Computed values

r2SCAN+U predicts that AgPb2Zn2GaW2O12 (#73) has a mean atomic volume of 13.2 A^3/atom.

DFT (r2SCAN) predicts that KZr11N12 (#164) has a mean atomic volume of 12.6 A^3/atom.

DFT-PBEsol gives Hf4O (P-3m1) a mean atomic volume of 17.9 A^3/atom.

DFT (r2SCAN) gives ordered SrMg2In0.5GaAl0.5N4 (#10) a mean atomic volume of 13.2 A^3/atom.

r2SCAN+rVV10 gives LiMg6ScO8 (#225) a mean atomic volume of 9.4 A^3/atom.

DFT (r2SCAN) gives Co4Cr2O9 (#60) a mean atomic volume of 8.6 A^3/atom.

r2SCAN+rVV10 predicts that Mg3Zr4N7 (#139) has a mean atomic volume of 11.4 A^3/atom.

DFT (r2SCAN) predicts that Cu2Al3 (#164) has a mean atomic volume of 14.5 A^3/atom.

r2SCAN+rVV10 gives MgIn3SnP5 (#20) a mean atomic volume of 25.2 A^3/atom.

DFT-PBEsol gives Li16Cu32GaGe3Si12 (#229) a mean atomic volume of 11.6 A^3/atom.

DFT (r2SCAN) predicts that CoNi4Be8 (I-42m) has a mean atomic volume of 8.9 A^3/atom.

r2SCAN+rVV10 gives Ba2ErPaO6 (#12) a mean atomic volume of 16.4 A^3/atom.

DFT (r2SCAN) predicts that In2Ti5N4 (#164) has a mean atomic volume of 12.4 A^3/atom.

DFT (r2SCAN) gives 3R-AgGaO2 a mean atomic volume of 12.0 A^3/atom. When AgGaO2 (Pna21) is measured, the volume is 13.59 Å³/atom (293 K, diffraction).

DFT (r2SCAN) predicts that Ca2Pd6H (#225) has a mean atomic volume of 15.4 A^3/atom.

hybrid DFT (HSE06) predicts that ScAlTeO6 (#149) has a mean atomic volume of 10.8 A^3/atom.

r2SCANh predicts that iseite (Mn2Mo3O8) has a mean atomic volume of 11.4 A^3/atom. In the lab, it shows a volume of 11.50 Å³/atom (diffraction).

DFT-PBEsol predicts that Y4Rh3 (#166) has a mean atomic volume of 21.9 A^3/atom.

r2SCAN+rVV10 predicts that Cd2InAsS2 (Cmc21) has a mean atomic volume of 26.1 A^3/atom.

r2SCAN+rVV10 predicts that HfP2S6 (R3) has a mean atomic volume of 23.2 A^3/atom.

hybrid DFT (HSE06) gives monoclinic LaTaO4 a mean atomic volume of 13.6 A^3/atom. Measurements on it find a volume of 13.59 Å³/atom (diffraction).

DFT (r2SCAN) predicts that chalcopyrite CdGeP2 (#122) has a mean atomic volume of 22.4 A^3/atom. In the lab, it shows a volume of 22.15 Å³/atom (diffraction).

DFT (r2SCAN) gives OsAl2 (#180) a mean atomic volume of 13.8 A^3/atom.

DFT (r2SCAN) predicts that TaNbO3F3 (#160) has a mean atomic volume of 15.6 A^3/atom.

r2SCAN+rVV10 gives HfNH (#166) a mean atomic volume of 10.5 A^3/atom.

DFT (r2SCAN) gives Sc3O4 (#65) a mean atomic volume of 12.1 A^3/atom.

DFT-PBEsol predicts that Y9HgTaMo5O32 (#3) has a mean atomic volume of 12.4 A^3/atom.

DFT (r2SCAN) predicts that chalcopyrite MgSiAs2 has a mean atomic volume of 23.4 A^3/atom.

r2SCAN+rVV10 predicts that TaRuBi (#216) has a mean atomic volume of 20.3 A^3/atom.

DFT (r2SCAN) gives YCuS2 (#156) a mean atomic volume of 20.2 A^3/atom. In the lab, YCuS2 (Pnma) shows a volume of 21.06 Å³/atom (diffraction).

DFT (r2SCAN) predicts that D022 TiAl3 (I4/mmm) has a mean atomic volume of 15.7 A^3/atom.

DFT (r2SCAN) predicts that NiAl4 (#74) has a mean atomic volume of 15.3 A^3/atom.